Calculated properties

When SnGe (P-3m1, No. 164) (under 4 GPa) is calculated with MACE-MPA-0 (machine-learned potential) (remark: without LO-TO splitting), the maximum zone-center phonon frequency (no LO-TO splitting) is 244 cm^-1.
When Cu2Ga3 (P-3m1) is calculated with MGGAC, the DOS near EF (about ±0.2 eV) is 0.352 states/eV per atom.
When LuZrTi2P2 (I4mm) (-0.75% biaxial strain in the (001) plane) is calculated with HSE06 hybrid DFT, the theoretical electronic band gap is 0.00 eV.
We ran PBEsol+D3(BJ) on AgAlSe2 (P-4m2) and found that its mean atomic volume is 23.4 A^3/atom. Experimentally, AgAlSe2 (I-42d) has a volume of 23.83 Å³/atom (diffraction).
We ran r²SCAN+SOC on MoWSi4 (Cmmm, No. 65) (at the lattice parameters of MoWGe4) and found that its theoretical electronic band gap is 0.00 eV.
We ran GGA-PBEsol on Ba3NAs (P6_3/mmc, No. 194) and found that its harmonic average of the effective mass of holes over crystal directions is 0.250 m0.
When Cd5Se3Te2 (R3m) (-0.75% uniaxial strain along [0001]) is calculated with r2SCAN meta-GGA, the theoretical electronic band gap is 0.62 eV. As measured, CdSe0.6Te0.4 (hexagonal, P63mc) has a band gap of 1.55 eV (film, optical absorption).
We ran GGA-PBEsol on RbK3S2 (P-4m2, No. 115) and found that its harmonic average of the effective mass of holes over crystal directions is 2.681 m0, its Hill shear modulus is 9.24 GPa, its VRH-averaged elastic modulus E is 24.00 GPa, its C11 is 31.86 GPa and its C12 is 15.55 GPa.
When Mg2IrCu3 (R-3m) is calculated with r²SCAN+rVV10, the theoretical electronic band gap is 0.00 eV.
When NbPt (P4/nmm, No. 129) is calculated with PET-OMAD-S (machine-learned potential), the mean atomic volume is 16.2 A^3/atom.
We ran LAK on CdLaCuGa2 (I-4m2) (remark: doubtful: it includes the strain energy of another functional's geometry) and found that its enthalpy of formation is -0.43 eV per atom.
When Sn2PtS6 (C2/m, No. 12) is calculated with OFR2 (remark: doubtful: it includes the strain energy of another functional's geometry), the enthalpy of formation is -0.50 eV per atom.